Simulation summary

[G0W0@r2SCAN] Hf4Ta2O13 (Ima2), start: r²SCAN: least direct gap by G0W0 from r2SCAN = 4.64 eV, excess of the least direct gap over the band gap by G0W0 from r2SCAN = 0.02 eV
[r2SCAN+U] MnCoNiLi3O6 (C2): energy of formation = -1.86 eV/atom
[PBE] alpha-IrLi2O3 (C2/m): volume = 9.2 Å³/atom
[r²SCAN] cobalt arsenide (CoAs2) (Fdd2): volume = 15.3 Å³/atom; vs expt.: CoAs2 (P21/c): volume 15.42 Å³/atom (diffraction)
[PBE] NbNiB (Cmcm): calculated band gap = 0.00 eV
[r²SCAN] SrSiOS2 (P21/c): volume = 23.9 Å³/atom
[r2SCAN+rVV10] francium copper chloride (FrCuCl3) (C2/c): volume = 27.2 Å³/atom
[r²SCAN] BeSiO3 (Pbcm): density = 2.70 g/cm³, energy above competing phases = 25 meV/atom, cohesive energy = 6.39 eV/atom
[r²SCAN] RhPdPb (Pnma): density = 13.35 g/cm³, cohesive energy = 4.25 eV/atom, states at Fermi level = 0.62 per eV per atom
[r²SCAN] Np2In5Sn intermetallic (P4/mmm): density = 9.62 g/cm³, energy above competing phases = 36 meV/atom, cohesive energy = 3.38 eV/atom, states at Fermi level = 0.47 per eV per atom
[r2SCAN+rVV10] MgNiS2 (R-3m): volume = 15.8 Å³/atom
[PBE] Rb2SiS3 (C2/m): density = 2.61 g/cm³, energy above competing phases = -291 meV/atom, cohesive energy = 3.69 eV/atom
[r²SCAN] silver mercury oxide (Ag2HgO2) (I41/a): density = 8.58 g/cm³, energy above competing phases = 65 meV/atom, cohesive energy = 2.58 eV/atom
[PBE] BaMn2Sb2 (I4/mmm): volume = 27.1 Å³/atom
[r²SCAN] Sr2Ag2In intermetallic (P4/mbm): volume = 28.9 Å³/atom
[r²SCAN] Nb2Co2In intermetallic (P4/mbm): largest atomic moment = 1.14 μB, magnetisation = 0.00 T, size of the spin polarisation at Fermi level = 0.0 %, lead of parallel spins over the best other order = -65 meV per magnetic atom
[HSE06] sodium silver oxide (NaAgO) (P42/ncm): calculated least direct gap = 2.03 eV
[PBE] thallium copper zirconium selenide (TlCuZrSe3) (Cmcm): volume = 24.6 Å³/atom
[r²SCAN] yttrium platinum silicide (Y2Pt3Si) (P-1), spin polarisation off: volume = 19.3 Å³/atom
[r²SCAN] calcium nickel carbide (Ca4Ni3C5) (C2/m): volume = 15.5 Å³/atom
[r²SCAN] niobium tungsten rhenium carbide (NbWReC) (P4/nmm): volume = 13.3 Å³/atom
[r2SCAN+D4] SbCl4F (I-4): energy of formation = -1.21 eV/atom
[r2SCAN+rVV10] LaThTe2Cl3 (Cmcm): density = 6.30 g/cm³, cohesive energy = 5.02 eV/atom
[PBE] PuZn2Al2 (I4/mmm): volume = 19.0 Å³/atom